DFT results

[optB88-vdW] HfZrPtS6, neutral Hf vacancy in a sheet, 36-atom cell: ionization energy = 6.75 eV
[MACE-MPA-0 (machine-learned potential)] face-centered cubic Sr, (001) slab, 18.0 Å slab: surface energy = 0.28 J m-2
[DFT-PBEsol] Ga4Al2P3As3 [P3m1], Ge_P center (site 3 of 3), 1/9 substitution: substitutional energy = 1.56 eV
[r²SCAN+D3(BJ)] LaYO2I2 [Imma], sheet, 1 layer: EA = 2.56 eV
[r²SCAN+rVV10] HfThSi2O8 [I-4m2], (100) slab, 6.9 Å slab: calculated energy band gap = 4.55 eV
[DFT-PBEsol] In2AlN2P [P3m1]: near-Fermi-level density of states (DOS, window half-width ≈ 0.4 eV) = 0.070 states/eV per atom
[DFT-r2SCAN] B1 BaO, (001) slab, 5.5 Å slab: EA = 0.81 eV; vs measured: BaO (Fm-3m): electron affinity = 1 eV
[DFT-PBEsol] stannite Cu2CdSnSe4, Se_Cu^{×} center, 32-atom cell, chemical potentials of the pure elements: ΔEf = 1.50 eV
[DFT-PBE] B2NP [P3m1], P_B^{×} center (3-fold site), 36-atom cell, chemical potentials of the pure elements: ΔEf = 2.65 eV
[DFT-PBEsol] SnGe2Se3 [Cm]: lattice parameter a = 6.987 Å, b-axis length = 12.09 Å, c-axis length = 4.033 Å, theoretical density = 5.907 g/cm^3, ⟨dNN⟩ = 2.678 Å, mean bond length at the Se site for 6-fold coordination = 2.871 Å
[DFT-PBEsol] PbSnSSe [R3m], (11-20) slab, 8.4 Å slab: surface energy = 0.30 J m-2
[DFT-PBEsol] LiLaSnP2 [Pmmm], V_Sn^{×} center, 30 atoms per supercell: near-Fermi-level density of states (DOS, window half-width ≈ 0.4 eV) = 0.317 states/eV per atom
[DFT (LDA)] CaF2-type NiSi2, (111) slab, 12.6 Å slab: workfunction = 4.75 eV; vs measured: NiSi2 (Fm-3m): work function = 5.03 eV
[optB88-vdW] Ti5C2N3 [C2/m], (100) slab, 6.7 Å slab: workfunction = 3.53 eV
[DFT-PBE] polar orthorhombic HfO2 [Pca21], (100) slab, 7.9 Å slab: ionization energy = 7.05 eV
[rev-vdW-DF2] hexagonal MoTe2, freestanding sheet, 3 monolayers: EA = 4.16 eV; vs measured: MoTe2 (P63/mmc): electron affinity = 4.14 eV (film, 5.6 nm, UPS valence edge combined with the Tauc gap)
[MS2] BiSbSe3 [R3m] (remark: doubtful: it includes the strain energy of another functional's geometry): E_f = -0.28 eV atom⁻¹
[DFT (LDA)] 1T-TiTe2 [P-3m1], freestanding sheet, layer count 1: near-Fermi-level density of states (DOS, window half-width ≈ 0.2 eV) = 0.490 states/eV per atom
[r²SCAN+rVV10] PbTe [Fm-3m], (110) slab, 13.5 Å slab: calculated energy band gap = 1.03 eV; vs measured: bulk PbTe (rock salt, Fm-3m): band gap = 0.19 eV (4 K, earlier experiment)
[DFT-PBEsol] β-Y2Si2O7 [C2/m], (110) slab, 16.1 Å slab: EA = 2.09 eV
[DFT-PBE] TaNbW3 [I4mm]: average volume per atom = 16.8 Å³/atom
[DFT-PBEsol] CaCo2P2 [I4/mmm], (100) slab, 7.6 Å slab: ⟨dNN⟩ = 2.264 Å, z_max − z_min of the slab's atomic positions = 6.242 Å, minimum interatomic distance = 2.090 Å
[DFT-PBEsol] Co3Pd [Imm2], (100) slab, 6.4 Å slab: workfunction = 4.58 eV
[PBE+D3(BJ)] TaMoSe4 [Pmmn]: average volume per atom = 20.4 Å³/atom
[DFT-r2SCAN] K2S [Fm-3m], Cl substituting for S, 1 in 8 (remark: doubtful: it includes the strain energy of another functional's geometry): substitutional energy = 0.32 eV
[PBEsol+D3(BJ)] SnSeTe [P3m1], freestanding sheet, layer count 1: near-Fermi-level density of states (DOS, window half-width ≈ 0.2 eV) = 0.399 states/eV per atom
[DFT (LDA)] ScInO3 [C2/m], (100) surface, 17.3 Å film: EA = 4.87 eV
[DFT-PBEsol] GeSiO4 [P-421m], Al_Ge center, 1/4 substitution: lattice parameter a = 4.297 Å, c-axis length = 5.571 Å, average nearest-neighbor distance at the 6-coordinate dopant site = 1.883 Å, volumetric strain based on volume per atom = -0.508 %
[DFT-PBE] CoAuSb4 [P2/m], (110) slab, 12.7 Å slab (remark: doubtful: it includes the strain energy of another functional's geometry): surface energy = 0.62 J m-2
[DFT (LDA)] L10 NiZn, (110) slab, 5.8 Å slab: surface energy = 2.11 J m-2
[PET-OMat-S+D3(BJ) (machine-learned potential)] ZrGeTe [P4/nmm], P_Te center, 1/8 substitution: substitutional energy = 0.29 eV
[DFT (LDA)] ZrBr4 [P2/c]: average volume per atom = 29.6 Å³/atom